Simulation summary

Within HSE06+D3(BJ), HfZrS4 [P2/m] is found to have a calculated band gap of 1.7 eV.
Within PBEsol, CrLiSe2 [R3m] (remark: doubtful) is found to have a hole mass (harmonic mean over directions) of 2.873 m_e.
CrCu2S4 [P-42m] ((001) in-plane biaxial strain of -1%) was studied in LDA, where its calculated band gap equals 0.3 eV.
Hf4Pt3NiGe4 [R3m] was studied in PBEsol, where its calculated smallest direct gap equals 1.312 eV.
Within PBEsol, ordered Ga0.8Al0.2N [R3m] is found to have a lowest optical phonon at the zone centre (negative if imaginary) of 87.85 cm⁻¹.
Within PET-OMAD-S (machine-learned potential), MgSSe2Zn2 [I-4m2] ((100) in-plane biaxial strain of +3%) is found to have an energy relative to the unstrained cell of 13.68 meV/atom and a mean in-plane stress, positive in tension of 3.190 GPa.
ordered HfCl2I0.5Br1.5 [P1] was studied in rVV10, where its bulk modulus equals 15 GPa.
CuLaSi2 [R-3m] was studied in r²SCAN+rVV10, where its density of states within about 0.2 eV of the Fermi level equals 0.285 states/eV per atom and its mean Fermi velocity equals 5.283 10⁵ m/s.
ordered IrSbTe0.25Se0.75 [R3] was studied in PBEsol (remark: without LO-TO splitting), where its top optical phonon equals 231 cm⁻¹.
Within r2SCAN, Ag2AlLa2 [Immm] (using the Ca2Ag2Al cell parameters) is found to have a density of states within about 0.2 eV of the Fermi level of 0.919 states/eV per atom.
CdInRh2 [P4/mmm] was studied in HSE06, where its energy of formation equals -0.5 eV per atom.
Cu2OS [Fmmm] was studied in MACE-MPA-0 (machine-learned potential), where its highest zone-centre vibration of the computed cell equals 391.5 cm⁻¹.
Within SevenNet-l3i5+D3(BJ) (machine-learned potential), C5CuFeN6O [I4mm] ((001) in-plane biaxial strain of -1.2%) is found to have a lowest optical phonon at the zone centre (negative if imaginary) of -164.4 cm⁻¹.
Ca2ISb [R-3m] was studied in HSE06, where its calculated band gap equals 1.9 eV.
BCHf [P6_3/mmc] was studied in r²SCAN+D3(BJ)-ATM, where its resistivity times mean free path, ρλ (along c) equals 6.301 10⁻¹⁶ Ω m².
Within PBEsol, Ag2GeSe2Te2Zn [C2] (remark: without LO-TO splitting) is found to have a top optical phonon of 244 cm⁻¹.
GeHfO8Si2 [Cmmm] was studied in TASK, where its hole mass (harmonic mean over directions) equals 1.579 m_e.
Within r²SCAN+D3(BJ), ordered Sr1.5Ca0.5Si0.5Ge0.5O4 [C2] is found to have an energy of formation of -3.0 eV per atom.
Within r²SCAN-L, ordered In0.5Ga0.5N [P3m1] (-3% uniaxial strain parallel to [0001]) is found to have a calculated band gap of 0.5 eV. Measurements on In0.5Ga0.5N (alloy, wurtzite, P63mc) find a band gap of 1.75 eV (film, 295 K, optical absorption).
Ti2ZrC3 [Immm] was studied in PBEsol, where its resistivity at 300 K equals 17 μΩ cm.
zinc blende ZnSe [F-43m] was studied in PBEsol, where its density equals 5.371 g/cm³, its mean distance to the nearest neighbour equals 2.438 Å, its lattice constant a equals 5.631 Å and its shortest distance from Zn to another atom equals 2.438 Å. When ZnSe (F-43m) is measured, the density is 5.3 g/cm³ (cubic) and a = 5.668 Å (cubic, 300 K).
Within r2SCAN, CsKLiSb [R3m] is found to have a mean electron mass of 0.19 electron masses.
Within r2SCAN, AuRh5 [P4/mmm] (using the Pt5Au cell parameters) (remark: without LO-TO splitting) is found to have a top optical phonon of 195 cm⁻¹.
BaTlSb [Cmc21] was studied in HSE06, where its calculated band gap equals 1.1 eV.
Se4Tl2Zn [I-42m] was studied in PBEsol, where its bulk modulus equals 30 GPa.
Within r²SCAN+D3(BJ), MgAl2S4 (magnesium thioaluminate) [R-3m] is found to have a lowest optical phonon at the zone centre (negative if imaginary) of 59.70 cm⁻¹, a mean lattice thermal conductivity at 300 K of 19.23 W/(m K), a lattice thermal conductivity across the c axis at 300 K of 27.85 W/(m K) and a mean lattice thermal conductivity at 300 K with a single isotope of each element of 19.51 W/(m K).
Within optB86b-vdW, PdAu2In [F-43m] is found to have a volume of 18 Å³ per atom.
PbTa2O6 (lead metatantalate) [P4/mmm] (+2.25% strain along [001], no Poisson relaxation) was studied in PBEsol (remark: without LO-TO splitting), where its top optical phonon equals 808 cm⁻¹.
GeSi5 [I-4m2] (-1.6% uniaxial strain parallel to [001]) was studied in LDA, where its calculated band gap equals 0.3 eV.
BaCrF6 [R-3m] (-0.5% biaxial strain in the (0001) plane) was studied in MACE-MPA-0 (machine-learned potential), where its lowest optical phonon at the zone centre (negative if imaginary) equals 41.18 cm⁻¹.
Within BEEF-vdW, Ag3LaZn [Cm] is found to have a calculated band gap of 0.0 eV.
Within HSE06, Ag4S4Ti [I-42m] is found to have a calculated band gap of 2.2 eV.